Simulation summary

LiSbF₄ [P2₁, #4]
functional: DFT (PBEsol)
average volume per atom: 14.9 Å³/atom

NaOsAlH6 [F-43m]
functional: r²SCAN+rVV10
average volume per atom: 9.0 Å³/atom

SrAg₅ [P6/mmm, #191]
functional: DFT (PBE)
average volume per atom: 22.3 Å³/atom
expt.: volume 21.47 Å³/atom (diffraction)

Tl₂GeF₆ [P-3m1, #164]
functional: hybrid DFT (HSE06)
average volume per atom: 17.1 Å³/atom

ScBC [Cmcm]
functional: r²SCAN+rVV10
average volume per atom: 10.7 Å³/atom

Ba₄Zn(PO₄)₃ [P-3m1, #164]
functional: DFT (r2SCAN)
average volume per atom: 14.6 Å³/atom

CaPd₃ [Pm-3m, #221]
functional: DFT (r2SCAN)
average volume per atom: 17.1 Å³/atom

In₂Se₂S [Cc, #9]
functional: DFT (PBEsol)
average volume per atom: 27.9 Å³/atom

SnICl [P2₁/c, #14]
functional: rev-vdW-DF2
average volume per atom: 31.8 Å³/atom

Mg₃GeSe₄ [R3m, #160]
functional: r²SCAN+rVV10
average volume per atom: 20.9 Å³/atom

Ru₂Os₆B₁₀H [P-3m1, #164]
functional: DFT (r2SCAN)
average volume per atom: 9.4 Å³/atom

SbAsS₃ [Pna2₁, #33]
functional: r²SCAN+D4
average volume per atom: 26.6 Å³/atom

BaZnPF [P4/nmm, #129]
functional: hybrid DFT (HSE06)
average volume per atom: 20.5 Å³/atom
expt.: volume 20.42 Å³/atom (293 K, diffraction)

AcPt [Pnma, #62]
functional: DFT (r2SCAN)
average volume per atom: 27.8 Å³/atom

HfTiTcB₂ [Pmc2₁, #26]
functional: DFT (r2SCAN)
average volume per atom: 12.0 Å³/atom

Na₂BeI₄ [Pnma, #62]
functional: DFT (r2SCAN)
average volume per atom: 36.0 Å³/atom

Rb₂NaTlF₆ [Fm-3m, #225]
functional: DFT (r2SCAN)
average volume per atom: 17.0 Å³/atom

BiSbSe₂S [P3m1, #156]
functional: r²SCAN+rVV10
average volume per atom: 27.6 Å³/atom

RbTaO₃ [R-3, #148]
functional: DFT (r2SCAN)
average volume per atom: 16.3 Å³/atom
expt.: RbTaO3 (C2/m): volume 16.53 Å³/atom (diffraction)

Lu₂TaReN₆ [Pc, #7]
functional: r²SCAN+rVV10
average volume per atom: 11.6 Å³/atom

MgZnAl [P-62m, #189]
functional: DFT (r2SCAN)
average volume per atom: 17.4 Å³/atom

BaCN₂ [R3c, #161]
functional: r²SCAN+rVV10
average volume per atom: 19.4 Å³/atom

Mg(N₃)₂ [P-3m1, #164]
functional: r²SCAN+rVV10
average volume per atom: 12.8 Å³/atom

K₂MgPd₂ [P2₁/m, #11]
functional: DFT (r2SCAN)
average volume per atom: 37.8 Å³/atom

KHCl₂ [Pnnm, #58]
functional: DFT (r2SCAN)
average volume per atom: 28.1 Å³/atom

KZn₄As₃ [R-3m, #166]
functional: DFT (r2SCAN)
average volume per atom: 21.8 Å³/atom

HfNb4SnC4 [R3m]
functional: DFT (PBEsol)
average volume per atom: 13.0 Å³/atom

KCdSb₃O₆ [R3, #146]
functional: DFT (r2SCAN)
average volume per atom: 20.2 Å³/atom

Hf₂TiN [Amm2, #38]
functional: DFT (r2SCAN)
average volume per atom: 16.1 Å³/atom

MgPdTe [F-43m, #216]
functional: r²SCAN+rVV10
average volume per atom: 21.2 Å³/atom

Li3RhAl4 [R3m]
functional: DFT (r2SCAN)
average volume per atom: 14.5 Å³/atom

SrPd₉P₃Te₂ [P6₃/mmc, #194]
functional: DFT (r2SCAN)
average volume per atom: 18.9 Å³/atom